Simulation summary

PBE+D3(BJ) gives tetragonal ordered In0.5Ga0.5N (P-4m2, #115) (+1% uniaxial deformation along [100]) a volume of 13.8 Å³/atom.

rSCAN gives rhombohedral Si2CGe (R3m, #160) (remark: doubtful: it includes the strain energy of another functional's geometry) an energy of formation of 0.35 eV/atom.

PET-OMat-S (machine-learned potential) predicts that tetragonal SbTe4 (P4/mcc, #124) (-2.25% (001) biaxial strain, out-of-plane dimension fixed) has an energy relative to the unstrained cell of 10.31 meV/atom and a mean in-plane stress, positive in tension of -2.183 GPa.

LDA gives NbZrTiO6 (P3m1) a density of states within about 0.2 eV of the Fermi level of 0.525 states/eV per atom, a spin polarisation near the Fermi level of 73.17 % and a largest spin moment on one atom of 0.343 μB.

PET-OMat-S (machine-learned potential) gives hexagonal BiCu intermetallic (P6_3/mmc, #194) an energy of formation of 0.13 eV/atom.

PBE+D3(BJ) gives orthorhombic zirconium molybdenum sulfide (ZrMo3S8) (Pmm2, #25) (+2.4% (010) biaxial strain, out-of-plane dimension fixed) a mean distance to the nearest neighbour of 2.440 Å, a shortest distance from Zr to its first shell of neighbours of 2.509 Å and a longest distance from Zr to its first shell of neighbours of 2.583 Å.

PBEsol gives Mg3Zn2O5 (C2/m) (-1.5% uniaxial strain along [001]) an energy relative to the unstrained cell of 2.009 meV/atom and a uniaxial stress, positive in tension of -4.260 GPa.

SevenNet-0+D3(BJ) (machine-learned potential) predicts that monoclinic mercury zinc telluride (Hg2ZnTe3) (C2, #5) (remark: doubtful: it relaxed to a cell whose proportions differ from the given one's by over 8%) has a bulk modulus of 22 GPa.

r2SCAN gives Si4GeSn3 (P2) (+3% uniaxial strain along [010]) a longest distance from Ge to its first shell of neighbours of 2.635 Å and a mean transverse strain of -0.820 %.

PW91 gives scheelite-type yttrium chromate(V) (+2% (001) biaxial strain, out-of-plane dimension fixed) a calculated band gap of 0.00 eV.

r2SCAN gives HfSiC2 (P63mc) a lowest optical phonon at the zone centre (negative if imaginary) of 51.12 cm⁻¹.

LDA predicts that tetragonal nickel mercury silicide (Ni2HgSi) (P4/mmm, #123) (at 4 GPa) has a density of states within about 0.2 eV of the Fermi level of 0.346 states/eV per atom and a mean Fermi velocity of 6.214 10⁵ m/s.

HSE06 gives a 2D sheet of InB2N3 (uniaxial strain of +1.5% in the sheet plane, transverse to the shortest primitive vector) a calculated smallest direct gap of 4.339 eV.

LDA gives trigonal Na2BaMgP2O8 (P-3m1, #164) a calculated smallest direct gap of 4.917 eV.

PW91 gives rhombohedral ordered In0.5GaAl0.5O3 (R3, #146) (remark: doubtful: it includes the strain energy of another functional's geometry) an energy of formation of -2.04 eV/atom.

PBE gives monoclinic Co2Ag2Al3 intermetallic (Cm, #8) a lattice constant a of 11.47 Å, a lattice constant b of 2.849 Å, a lattice constant c of 6.810 Å, a density of 6.681 g/cm³, a mean distance to the nearest neighbour of 2.486 Å and a β of the conventional cell of 112.2 °.

PBE gives IrCo (Pm) (-2% biaxial strain in the (010) plane) a longest distance from Co to its first shell of neighbours of 2.699 Å and a strain normal to the (010) plane of 1.203 %.

PBEsol predicts that tetragonal GeBi2Se2Te2 (I-4m2, #119) (at 4 GPa) has a calculated band gap of 0.00 eV.

LAK predicts that KLaTi2O6 (Amm2) has a hole mass (harmonic mean over directions) of 1.281 m_e.

PBEsol predicts that tetragonal ordered MgGe0.5Si0.5P2 (I-4, #82) (at 10 GPa) has a volume of 18.2 Å³/atom.

r2SCAN gives tetragonal ordered Hf0.5Zr0.5O2 (I4_1/a, #88) ((001) in-plane biaxial strain of +2%) an energy relative to the unstrained cell of 15.54 meV/atom and a mean in-plane stress, positive in tension of 11.26 GPa.

MACE-MPA-0 (machine-learned potential) gives tetragonal K2SnCl6 (P4/mnc) a volume of 30.4 Å³/atom. Experiment gives it a volume of 27.61 Å³/atom (diffraction).

PET-OMat-S (machine-learned potential) predicts that hexagonal Ti3SeS2 (P-6m2, #187) (remark: without LO-TO splitting) has a top optical phonon of 353 cm-1.

PBE+D3 gives cubic cesium lead trifluoride (Pm-3m, #221) ((001) in-plane biaxial strain of +1.5%) (remark: doubtful) a lowest optical phonon at the zone centre (negative if imaginary) of 20.56 cm⁻¹.